Computed values

At the DFT-LDA level, beta-tin-type indium(III) antimonide (-0.5% (001) biaxial strain) shows a DOS within ~0.2 eV of E<sub>F</sub> of 0.415 states/eV per atom and an average band velocity magnitude at E<sub>F</sub> of 11.67 10⁵ m/s.
According to DFT (PBEsol), CaBi<sub>2</sub>Pb intermetallic [P4/mmm] has an average volume per atom of 30 Å^3/atom.
At the PET-OMAD-S (machine-learned potential) level, K<sub>3</sub>PS<sub>2</sub>Se<sub>2</sub> [Fmm2] (remark: without LO-TO splitting) shows an ω<sub>max</sub>(Γ) of 534 cm-1.
According to HSE06@PBE, LISe [I4/mcm] has a calculated band gap of 2.0 eV. In the lab, LiInSe2 (Pna21) shows a band gap of 2.85 eV.
According to PBE+D3(BJ), the tantalum tungsten molybdenum selenide Ta<sub>2</sub>WMoSe<sub>8</sub> [P3m1] (under uniaxial strain of -1.5% in the [11-20] direction) has a lattice constant a of 3.348 Å, a unit-cell parameter c of 25.38 Å, a calculated density of 8.664 g/cm^3, an average nearest-neighbour interatomic distance of 2.554 Å, a shortest bond length from Mo to its first coordination sphere of 2.532 Å and a distance from molybdenum to the furthest atom in its first coordination sphere of 2.545 Å.
According to PBE+D3(BJ), InGaSe2 [P-6m2] (remark: without LO-TO splitting) has an ω<sub>max</sub>(Γ) of 288 cm-1.
At the rev-vdW-DF2 level, dihydrogen monoxide [P4<sub>2</sub>nm] shows an average volume per atom of 6 Å^3/atom. Experiment gives H2O (R-3) a volume of 8.45 Å³/atom (diffraction).
At the DFT (PBEsol) level, Nb<sub>2</sub>V<sub>2</sub>CN<sub>3</sub> [Cmmm] shows an average volume per atom of 10 Å^3/atom.
At the vdW-DF-C09 level, InBSbAs [R3m] (remark: doubtful) shows an average band velocity magnitude at E<sub>F</sub> of 11.45 10⁵ m/s.
At the GW (G₀W₀@PBE) level, CdZnSi2O6 [R3] shows a calculated direct band gap of 5.146 eV.
According to MACE-MPA-0 (machine-learned potential), the magnesium cobalt oxide MgCo<sub>4</sub>O<sub>8</sub> [R3m] has an average volume per atom of 10 Å^3/atom.
According to DFT (PBEsol), cubic cadmium(II) fluoride has a lowest optical-branch frequency at the BZ center (negative for an imaginary mode) of 223.3 cm-1, an average electronic part of the relative permittivity of 2.867, an orientationally averaged refractive index in the long-wavelength limit of 1.693 and a signed birefringence (n<sub>ε</sub> − n<sub>ω</sub>) of 0.000. Experimentally, it has an electronic permittivity of 2.4 (fluorite, 80 K) and a refractive index of 1.56 (at 589 nm, 298 K).